First-principles data

detailed balance with unit sticking on rev-vdW-DF2 predicts that MoO2/Mo(111) (remark: this method missed its lab check on binding energies) has a log10(k_des/s⁻¹) at 200 °C of -59.2, a log10(k_des/s⁻¹) at 300 °C of -45.7 and a log10(k_des/s⁻¹) at 400 °C of -36.2.

ωB97M-V//ωB97X-D3(BJ) predicts that the reaction TaS2(g) → TaS(g) + S(g) (remark: not checked against measurements; a ground state's spin is unsure) has a ΔE_diss(0 K) of 5.06 eV.

RPBE ΔSCF on r2SCAN+rVV10 geometries gives a C atom (in C6H19N2Si, which has no bond to the surface; bonded to 3 H and Si; C-Si 1.84 Å) of reacted SiMe2(NMe2)2 (turned into C6H19N2Si (with H from the slab, with no bond to the surface)) on H-covered Ru(0001) (θ = 1 ML, fcc sites) (coverage 0.99 × 10¹⁴ cm⁻²) (remark: its lab check passed, but had no case like this; other products may be lower; the hole is probably overscreened in this small cell; a charge-transfer final state, so the main line may lie higher) a C 1s binding energy (referenced to the Fermi level, calibrated to one measured line) of 285.60 eV.

r2SCAN+rVV10 gives the reaction MoOF3* + H2 → MoHOF2* + HF on β-Si3N4(0001) with 6.0 OH and 6.0 NH per nm², carrying the product of O-H* + MoOF4 → O-MoOF3* + HF (lateral cell area: 1.50 nm²) (remark: the precursor's own reaction is doubtful; the slab has a lower form) a QTAIM charge of the reacting Mo atom at the transition state of 2.82 e and a QTAIM charge of the reacting F atom at the transition state of -0.73 e.

LAK on r2SCAN geometries predicts that a Ga atom (bonded to 5 O; 3.97 Å from the defect) at an O vacancy (charge 0; the missing O was bonded to 3 Ga; nearest metals Ga at 1.7 Å, Ga at 1.9 Å, Ga at 3.1 Å, Ga at 3.2 Å and Ga at 3.7 Å) in glassy Ga2O3 (remark: such values missed their lab check; a learned potential made the glass; includes a lasting rearrangement of the glass) has a ⁷¹Ga NMR quadrupolar coupling parameter C_Q of -20.2 MHz.

transition-state theory with Eckart tunneling on r2SCAN-D4//ωB97X-D3(BJ) gives the gas-phase reaction Si(CH3)3(NHSi(CH3)3) + Si(OH)2(OSiH3)2 → Si(CH3)3(OSi(OH)(OSiH3)2) + Si(CH3)3(NH2) (second reactant: a molecular model of a geminal silanol; surface modeled: silica) (remark: not checked against measurements) a decadic logarithm of the reaction rate constant in cm³ per molecule per second at 100 °C in the high-pressure limit of -26.1, a decadic logarithm of the reaction rate constant in cm³ per molecule per second at 200 °C in the high-pressure limit of -24.5, a decadic logarithm of the reaction rate constant in cm³ per molecule per second at 300 °C in the high-pressure limit of -23.4 and a decadic logarithm of the reaction rate constant in cm³ per molecule per second at 400 °C in the high-pressure limit of -22.7.

optB86b-vdW on r2SCAN geometries predicts that a Ru atom occupying a N lattice site (Ru_N) in Nb4N3 [I4/mmm] (most stable of the symmetry-inequivalent sites, chemical-potential limits from the pure elements or the onset of spontaneous vacancies, other compounds neglected) (remark: not checked against measurements) has a Ru impurity formation energy in the Nb-rich limit, referenced to bulk Ru of 4.66 eV and a Ru impurity formation energy in the N-rich limit, referenced to bulk Ru of 7.34 eV.

HSE06 on r2SCAN geometries predicts that an In atom (bonded to 6 O at 2.08 to 2.41 Å) in amorphous In-Zn oxide (In:Zn = 1:1) (defect-free, quenched sample 4) (remark: such values missed their lab check, which had only other elements; a learned potential made the glass) has a ¹¹⁵In quadrupolar coupling constant C_Q of 254 MHz.

harmonic transition-state theory on optB88-vdW//rev-vdW-DF2 predicts that the reaction Nb(Cp)* + H* → Nb* + CpH* on Si-terminated NbSi2(10-12) (remark: the same calculation in rev-vdW-DF2 missed its lab check on barriers; the saddle has no imaginary mode on a rigid slab; the saddle is only one stage's, and another may be higher; the barrier may be too low, as DFT didn't follow the whole path; DFT didn't follow the whole path) has a log10 of the forward rate constant in s⁻¹ at 200 °C, per site at unit coverages of -27.2, a log10 of the forward rate constant in s⁻¹ at 300 °C, per site at unit coverages of -20.4 and a log10 of the forward rate constant in s⁻¹ at 400 °C, per site at unit coverages of -15.6.

DFT-r2SCAN predicts that Y2B3C2 [Cmmm] (setting with a shortest and b longest) has an a of 3.396 Å, a unit cell dimension b of 13.698 Å and a cell parameter along the c axis of 3.642 Å. Experiment gives it a = 3.405, b = 13.765, c = 3.631 Å (diffraction, on the paper's own axes).

r2SCAN-D4//ωB97X-D3(BJ) predicts that gaseous RhOI (name: iodooxorhodium) (remark: not checked against measurements) has an ionisation energy (vertical) of 8.99 eV and an adiabatic electron affinity (EA_a) of 2.75 eV.

DFT-HSE06 gives O at an interstitial site in amorphous In-Ga-Zn oxide (In:Ga:Zn = 1:2:1 at. ratio) (at a site where it rests at charge 0 as a peroxide ion, with O bonded to Ga at 1.93 Å, Zn at 2.11 Å, and O bonded to Ga at 1.93 Å, In at 2.23 Å, Fermi level at the conduction band minimum, against ½O2) (remark: a learned potential made the glass; not checked against measurements, and a related check on crystals missed; a single hole may be bound too weakly; one site in one model) a formation energy in charge state -1 of 0.19 eV.